HSE06@PBE run on cubic O1 S3 Zn4 (P-43m) finished: calculated band gap Eg = 2.17 eV
PBE run on orthorhombic Ga2 N3 Y1 (Immm) finished: calculated band gap Eg = 0.78 eV
PBE run on cubic Ag1 Ni2 Sn1 (F-43m) finished: calculated band gap Eg = 0.00 eV
HSE06@PBE run on rhombohedral S1 Sb2 Te2 (R3m), (0001)-plane biaxial strain: +0.75% finished: calculated band gap Eg = 0.58 eV
PBEsol run on In3GaN4 (Pm), +2% biaxial strain in the (010) plane, other dimensions held finished: calculated band gap Eg = 0.00 eV
r²SCAN run on Nb2RuCu (P4/mmm), -3% uniaxial strain along [001] finished: calculated band gap Eg = 0.00 eV
PBEsol0 run on trigonal N3 Sc2 Y1 (P-3m1), uniaxially strained by +2% along [0001] (remark: doubtful: the step to a band edge, which was taken from another method's bands, may not hold here) finished: calculated band gap Eg = 1.54 eV
PBE run on tetragonal Li2 S4 Sn1 Zn1 (I-42m), uniaxially strained by +1.5% along [100] finished: calculated band gap Eg = 1.73 eV; vs measured: unstrained Li2 S4 Sn1 Zn1 (phase not stated): band gap = 2.87 eV
revPBE run on Cd1 F4 Zn1, 2D form finished: calculated band gap Eg = 4.17 eV
PBE run on trigonal Ta1 Ti1 W2 (P-3m1) finished: calculated band gap Eg = 0.00 eV
HSE06@PBE run on tetragonal Sr2MgMoO6 finished: calculated band gap Eg = 4.08 eV; vs measured: band gap = 2.7 eV (powder, diffuse reflectance)
HSE06@PBE run on h-BN, uniaxially strained by +1.5% along [1-100] finished: calculated band gap Eg = 4.74 eV; vs measured: unstrained BN (hexagonal, P63/mmc): band gap = 6.0 eV
HSE06@PBE run on tetragonal O5 Ta2 (I4/mmm) finished: calculated band gap Eg = 3.44 eV; vs measured: O5 Ta2 (phase not stated): band gap = 4.0 eV (approximate)
revPBE+SOC run on CsCl-type RuAl finished: calculated band gap Eg = 0.00 eV; vs measured: band gap = 0 eV (metallic, no gap)
HSE06@PBE run on monoclinic Mg3 N8 W2 Zn3 (Pm) finished: calculated band gap Eg = 4.31 eV
GW (G0W0@PBE) run on orthorhombic K1 Nb1 O3 (Amm2), +2.25% shear deformation between [100] and [010] finished: calculated band gap Eg = 3.18 eV
HSE03 run on tetragonal Ge1 O4 Zr1 (P-4m2) finished: calculated band gap Eg = 2.08 eV
revPBE run on YScGaN3 (P3m1) finished: calculated band gap Eg = 0.89 eV
HSE06 run on trigonal Al1 As3 B2 (P3m1) finished: calculated band gap Eg = 1.02 eV
revPBE run on WSSe (P-3m1), +3% biaxial strain in the (0001) plane finished: calculated band gap Eg = 0.65 eV; vs measured: WSSe (P3m1): optical gap = 1.9 eV (film, 1 layer, 0 K, photoluminescence)
HSE06@PBE run on orthorhombic Hf2 Mg1 O5 (Cmcm), at p = 2.5 GPa finished: calculated band gap Eg = 6.60 eV
PBEsol run on orthorhombic Co1 Fe1 (Cmmm), -3% biaxial strain in (001), no Poisson relaxation finished: calculated band gap Eg = 0.00 eV; vs measured: unstrained Co1 Fe1 (phase not stated): band gap = 0 eV (metallic, no gap)
revTPSS run on Pb4SSe3 (P4/mmm) finished: calculated band gap Eg = 0.30 eV
HSE06@PBE run on Ruddlesden-Popper Ba2PbO4 (I4/mmm), +3.6% shear deformation between [001] and [110] finished: calculated band gap Eg = 2.22 eV; vs measured: unstrained Ba2PbO4 (I4/mmm): band gap = 1.45 eV (powder, diffuse reflectance)